{"formula": "Zr2TiGa2", "sg": "P4/mbm", "case": "(100) surface, 7.0 Å film", "xc": "BEEF-vdW", "magnetic moment per atom [μ_B/atom]": 0.44}
{"formula": "manganese aluminum", "sg": "I41/amd, No. 141", "case": "(101) facet, 13.2 Å thin film", "xc": "r²SCAN", "magnetic moment per atom [μ_B/atom]": 1.55}
{"formula": "ZrFePd4", "sg": "F-43m", "xc": "r2SCAN-L", "magnetic moment per atom [μ_B/atom]": 0.52}
{"formula": "WCoPt2", "sg": "I4/mmm", "case": "(100) surface, 3.8 Å film", "xc": "HSE03", "magnetic moment per atom [μ_B/atom]": 0.48}
{"formula": "CoFe2Ni", "sg": "R3m, No. 160", "case": "(11-20) facet, 6.2 Å thin film", "xc": "r2SCAN+rVV10", "magnetic moment per atom [μ_B/atom]": 2.13}
{"formula": "IrNi4", "case": "slab model of the (100) surface, ~8 Å thick ({310} of the parent cubic lattice), outermost Ni replaced by Cu", "xc": "HSE06", "magnetic moment per atom [μ_B/atom]": 0.82}
{"formula": "N3Sc2Zr2", "case": "slab model of the (001) surface, film thickness ~11 Å, plane indexed on the ordered lattice, Ti replacing the outermost Zr atoms", "xc": "r²SCAN", "magnetic moment per atom [μ_B/atom]": 0.21}
{"formula": "CmPd3", "sg": "Pm-3m, No. 221", "case": "(111) facet, 4.7 Å thin film", "xc": "r2SCAN+SOC", "remark": "not the ground state", "magnetic moment per atom [μ_B/atom]": 1.74}
{"formula": "Se4VZr", "sg": "P21, No. 4", "case": "(100) facet, 11.1 Å thin film", "xc": "optB88-vdW", "magnetic moment per atom [μ_B/atom]": 0.17}
{"formula": "CoFe5Ni4", "sg": "P4/m, No. 83", "xc": "HSE06", "magnetic moment per atom [μ_B/atom]": 2.04}
{"formula": "CoMnTe2", "sg": "P-4m2, No. 115", "xc": "TM", "magnetic moment per atom [μ_B/atom]": 1.17}
{"formula": "BrCuO2", "sg": "R-3m, No. 166", "case": "(11-20) facet, 6.3 Å thin film", "xc": "r²SCAN", "magnetic moment per atom [μ_B/atom]": 0.27}
{"formula": "CrHf2N4Ti2", "sg": "Cm, No. 8", "xc": "HSE03", "magnetic moment per atom [μ_B/atom]": 0.16}
{"formula": "potassium hexafluoroiridate(V)", "sg": "R-3m, No. 166", "case": "(11-20) facet, 3.8 Å thin film", "xc": "PBEsol", "magnetic moment per atom [μ_B/atom]": 0.25}
{"formula": "Fe2CoAl", "sg": "F-43m", "case": "(110) surface, 6.0 Å film", "xc": "HSE06", "magnetic moment per atom [μ_B/atom]": 1.80}
{"formula": "Co2PtNi2", "sg": "R-3m", "xc": "r2SCAN+rVV10", "magnetic moment per atom [μ_B/atom]": 1.13}
{"formula": "HfMnSb2", "sg": "P-3m1, No. 164", "case": "(10-10) facet, 10.3 Å thin film", "xc": "HSE12", "magnetic moment per atom [μ_B/atom]": 1.12}
{"formula": "Co2Se2Tl", "sg": "I4/mmm, No. 139", "xc": "LDA", "magnetic moment per atom [μ_B/atom]": 0.28}
{"formula": "D022 Pt3V", "sg": "I4/mmm, No. 139", "expt.": "saturation moment per atom = 0.025 μB (4.2 K, high-field magnetization to 150 kOe)", "xc": "r²SCAN", "magnetic moment per atom [μ_B/atom]": 0.25}
{"formula": "CuNpRbS3", "sg": "Cmcm, No. 63", "xc": "PBEsol+SOC", "magnetic moment per atom [μ_B/atom]": 0.44}
{"formula": "AlMnTe4", "sg": "P2/m, No. 10", "case": "two-dimensional crystal, 1 monolayer", "xc": "rev-vdW-DF2", "magnetic moment per atom [μ_B/atom]": 0.42}
{"formula": "C2MoSc", "case": "slab model of the (11-20) surface, film thickness ~8 Å, plane indexed on the ordered lattice, Lu replacing the outermost Sc atoms", "xc": "HISS", "magnetic moment per atom [μ_B/atom]": 0.15}
{"formula": "Co2Fe3Ni6Pt", "sg": "Pm, No. 6", "xc": "r²SCAN", "magnetic moment per atom [μ_B/atom]": 1.41}
{"formula": "Fe4Ge2Lu", "sg": "P42/mnm, No. 136", "case": "(100) facet, 3.5 Å thin film", "xc": "HSE06", "magnetic moment per atom [μ_B/atom]": 1.56}
{"formula": "Ga2MnRh3", "sg": "P-3m1, No. 164", "case": "(11-20) facet, 6.3 Å thin film", "xc": "HSE06", "magnetic moment per atom [μ_B/atom]": 0.84}
{"formula": "Co3CuRu", "sg": "R3m, No. 160", "case": "(11-20) facet, 5.1 Å thin film", "xc": "PBEsol", "magnetic moment per atom [μ_B/atom]": 1.04}
{"formula": "AlFe2", "sg": "I41/amd, No. 141", "case": "(001) facet, 5.6 Å thin film", "xc": "LDA", "magnetic moment per atom [μ_B/atom]": 1.37}
{"formula": "Cr3W", "sg": "Fm-3m, No. 225", "case": "(110) facet, 6.2 Å thin film", "xc": "r²SCAN", "remark": "doubtful", "magnetic moment per atom [μ_B/atom]": 0.31}
{"formula": "Co4Ga3Ta", "sg": "I4/mmm, No. 139", "case": "(100) facet, 4.1 Å thin film", "xc": "HSE06", "magnetic moment per atom [μ_B/atom]": 0.73}
{"formula": "Br6CuRu", "sg": "C2/m, No. 12", "case": "two-dimensional crystal, 2 ML", "xc": "mBEEF", "magnetic moment per atom [μ_B/atom]": 0.38}
{"formula": "cobalt metal", "sg": "Fm-3m, No. 225", "case": "(111) facet, 14.0 Å thin film", "xc": "LDA", "magnetic moment per atom [μ_B/atom]": 1.58}
{"formula": "CrF8Mn2Sr", "sg": "Cmmm, No. 65", "case": "(100) facet, 10.5 Å thin film", "xc": "AM05", "remark": "not the ground state", "magnetic moment per atom [μ_B/atom]": 1.17}